- ZnB2CGe [Pmn2_1, no. 31]: PET-OMat-S (machine-learned potential) ΔHf 0.4 eV per atom
- tungsten vanadium sulfide (W3VS8) [P-6m2, no. 187]: DFT (PBE) (remark: doubtful: it includes the strain energy of another functional's geometry) ΔHf -0.9 eV per atom
- intermetallic PtNiCu2 [C2/m, no. 12]: DFT (PBE) (remark: doubtful: it includes the strain energy of another functional's geometry) ΔHf -0.1 eV per atom
- LaBi2TiO6 [R3]: DFT (PBE) ΔHf -2.1 eV per atom
- AlB2-type YB2: MACE-MPA-0 (machine-learned potential) ΔHf -0.6 eV per atom
- HgZn2PAs [P4mm]: DFT (LDA) (remark: doubtful: it includes the strain energy of another functional's geometry) ΔHf 0.1 eV per atom
- scandium gallium zinc oxide (ScGaZnO4) [R3m, no. 160]: DFT (r2SCAN) (remark: doubtful: it includes the strain energy of another functional's geometry) ΔHf -2.6 eV per atom
- Zr4Se4TeS3, two-dimensional (2D) nanosheet: DFT (PBE) ΔHf -1.4 eV per atom
- indium lithium oxide (In3Li5O4) [Pm, no. 6]: TPSS (remark: doubtful: it includes the strain energy of another functional's geometry) ΔHf -1.2 eV per atom
- Ga5PAs4 [R3m, no. 160]: DFT (PBE) (remark: doubtful: it includes the strain energy of another functional's geometry) ΔHf -0.3 eV per atom
- hafnium titanium silicide (HfTiSi2) [P2_1/m, no. 11]: DFT (PBE) ΔHf -0.8 eV per atom
- MoRu9 [P-6m2]: PET-MAD-S 1.6 (machine-learned potential) ΔHf 0.0 eV per atom
- GeBiSbS4 [I-4m2]: SCAN (remark: doubtful: it includes the strain energy of another functional's geometry) ΔHf -0.2 eV per atom
- InAlAsSb [Pm]: SevenNet-0 (machine-learned potential) ΔHf -0.2 eV per atom
- RhCoCuNi [C2]: DFT (PBEsol) (remark: doubtful: it includes the strain energy of another functional's geometry) ΔHf 0.1 eV per atom
- intermetallic AlCu [P6_3/mmc, no. 194]: PET-OMat-S (machine-learned potential) ΔHf 0.0 eV per atom [lab value: AlCu (C2/m): formation enthalpy = -9.8 kcal/mol (298 K)]
- intermetallic CrCo3 [R-3m, no. 166]: BLYP (remark: doubtful: it includes the strain energy of another functional's geometry) ΔHf 0.1 eV per atom
- HfTaCSi [R3m, no. 160]: DFT (PBEsol) (remark: doubtful: it includes the strain energy of another functional's geometry) ΔHf -0.6 eV per atom
- SnGeSiN4 [I2_12_12_1, no. 24]: RPBE (remark: doubtful: it includes the strain energy of another functional's geometry) ΔHf 0.0 eV per atom
- zinc-blende CdS [F-43m]: PET-MAD-S 1.6 (machine-learned potential) ΔHf -0.8 eV per atom [lab value: formation enthalpy = -147.6 kJ/mol (powder, 298 K, oxide melt drop solution calorimetry)]
- lanthanum yttrium scandium oxide (La2YSc3O9) [P-3m1, no. 164]: MACE-MPA-0 (machine-learned potential) ΔHf -3.4 eV per atom
- PtNi6CuAl8 [Pmmm]: DFT (PBE) (remark: doubtful: it includes the strain energy of another functional's geometry) ΔHf -0.6 eV per atom
- SnCdSeTe, two-dimensional (2D) nanosheet: PET-OMat-S (machine-learned potential) (remark: doubtful: it includes the strain energy of another functional's geometry) ΔHf -0.3 eV per atom
- intermetallic MgMnPt4 [I4/mcm, no. 140]: DFT (PBE) ΔHf -0.2 eV per atom